We ran r2SCAN meta-GGA on Na3InO3 [Pnma] and found that its volume is 13.7 Å³ per atom.
We ran r2SCAN meta-GGA on Hf5O2 [C2/c] and found that its volume is 16.3 Å³ per atom.
When Ti4TaN6 [C2/m] is calculated with r2SCAN meta-GGA, the volume is 10.3 Å³ per atom.
We ran r2SCAN meta-GGA on Mg2GeSeBrCl3 [P-3m1] and found that its volume is 25.9 Å³ per atom.
When SrRhGaGe [Pnma] (spin-restricted) is calculated with r2SCAN meta-GGA, the volume is 21.1 Å³ per atom.
We ran r²SCAN0 on Al16Hf7PO39N [P1] and found that its volume is 10.8 Å³ per atom.
When Sr7H12F2 [P-6] is calculated with r2SCAN meta-GGA, the volume is 14.7 Å³ per atom.
We ran r2SCAN meta-GGA on FeNiSi4 [I41/amd] and found that its volume is 12.7 Å³ per atom.
When Ba4AgPd2O6Br2 [I4/mmm] is calculated with r²SCAN+rVV10, the volume is 18.7 Å³ per atom.
We ran r²SCAN+U on 3R-copper(I) ferrite and found that its volume is 11.4 Å³ per atom. Measurements on it find a volume of 11.41 Å³/atom (diffraction).
We ran r²SCAN+rVV10 on Hf2BiH [P4/nmm] and found that its volume is 19.8 Å³ per atom.
When Al5Ti3O13 [P-1] is calculated with BEEF-vdW, the volume is 9.7 Å³ per atom.
When CsAgCdS2 [Cccm] is calculated with r²SCAN+rVV10, the volume is 27.7 Å³ per atom.
We ran r²SCANh on CaZnO2 [Pnma] and found that its volume is 11.8 Å³ per atom.
When AuVMoO6 [P21/m] is calculated with r²SCAN+U, the volume is 14.9 Å³ per atom.
We ran r2SCAN meta-GGA on Sc7Pd40Sn8Si [I4/mmm] and found that its volume is 17.0 Å³ per atom.
We ran r2SCAN meta-GGA on La11Al12O35 [Amm2] and found that its volume is 11.2 Å³ per atom.
When Na2NiTeO6 [R-3] is calculated with r²SCAN+rVV10, the volume is 11.5 Å³ per atom.
We ran r2SCAN meta-GGA on LaBiGa2O6 [Cmc21] and found that its volume is 11.9 Å³ per atom.
When Pt7AuSb16 [R-3] is calculated with r²SCAN+rVV10, the volume is 22.9 Å³ per atom.
We ran DFT (PBEsol) on KSiTe2 [P-421c] and found that its volume is 36.4 Å³ per atom.
We ran r²SCAN+U on Ba8Cu6I2O15 [Fm-3m] and found that its volume is 16.5 Å³ per atom.
When Mo23Rh4Al3 [P4/mmm] is calculated with r2SCAN meta-GGA, the volume is 15.2 Å³ per atom.
When IrPd12Pt12Cu7 [P4/mmm] is calculated with r2SCAN meta-GGA, the volume is 14.3 Å³ per atom.
We ran r²SCAN+rVV10 on BaCaGaSbO6 [R3] and found that its volume is 12.3 Å³ per atom.
When BeZnGaAlSbAsTe2 [R3m] is calculated with r²SCAN+rVV10, the volume is 25.4 Å³ per atom.
When CsGa3Th3Te3 [C2/m] is calculated with r²SCAN+rVV10, the volume is 33.0 Å³ per atom.
When Pd2FeGa [I4/mmm] is calculated with r2SCAN meta-GGA, the volume is 14.1 Å³ per atom.
When TlAc3O6 [R-3] is calculated with r2SCAN meta-GGA, the volume is 19.0 Å³ per atom.
When In5O5(OH)Cl4 [P21/m] is calculated with optB86b-vdW, the volume is 17.8 Å³ per atom.
We ran r²SCAN+rVV10 on K3TlTiO2F4 [Cm] and found that its volume is 16.6 Å³ per atom.
We ran r2SCAN meta-GGA on Ga4Si3P3N13 [P-43n] and found that its volume is 11.2 Å³ per atom.